First-principles data

Heusler ScCo2Sn
functional: r2SCAN
B0: 126 GPa

cubic CoSbSe (No. 198)
functional: r2SCAN+rVV10
B0: 115 GPa

orthorhombic ScAsS (No. 62)
functional: r2SCAN
B0: 54 GPa

HgTaS2 (R-3m)
functional: r2SCAN+rVV10
B0: 38 GPa

orthorhombic Na9Cu7O8 (No. 38)
functional: r2SCAN+U
B0: 49 GPa

orthorhombic TiGeO4 (No. 47)
functional: r2SCAN
B0: 239 GPa

hexagonal iron mononitride (FeN) (No. 186)
functional: r2SCAN
B0: 167 GPa
experimental value: FeN (P63/mmc): bulk modulus = 198 GPa (synchrotron powder XRD in a diamond anvil cell)

BaSr3Mn4O12 (R-3m)
functional: r2SCAN+U
B0: 184 GPa

Na3NbO4 (C2/c)
functional: r2SCAN+rVV10
B0: 83 GPa

orthorhombic Ba3PbTe4 (No. 47)
functional: r2SCAN+rVV10
B0: 35 GPa

orthorhombic RbBa3O2 (No. 63)
functional: r2SCAN
B0: 6 GPa

tetragonal Ca4NdO5 (No. 87)
functional: r2SCAN
B0: 122 GPa

rhombohedral CaHf(BO3)2 (No. 148)
functional: r2SCAN
B0: 125 GPa

tetragonal Be2GeO4 (No. 122)
functional: r2SCAN
B0: 186 GPa

orthorhombic KZnAl2P3 (No. 40)
functional: r2SCAN
B0: 65 GPa

orthorhombic Cs2K2O (No. 63)
functional: r2SCAN
B0: 6 GPa

monoclinic CsMnCrF7 (No. 5)
functional: r2SCAN+U
B0: 44 GPa

orthorhombic Cu2PdO3 (No. 66)
functional: r2SCAN+U
B0: 170 GPa

hexagonal Ti5Ge3 (No. 193)
functional: r2SCAN
B0: 139 GPa

Ti4CAs3 (P63/mmc)
functional: r2SCAN
B0: 146 GPa

tetragonal CuInGe2N4 (No. 82)
functional: r2SCAN+rVV10
B0: 181 GPa

orthorhombic Hf2MoO6 (No. 60)
functional: r2SCAN+U
B0: 211 GPa

trigonal KMoO2F (No. 152)
functional: r2SCAN+rVV10
B0: 142 GPa

orthorhombic CaMg5Au (No. 63)
functional: r2SCAN
B0: 44 GPa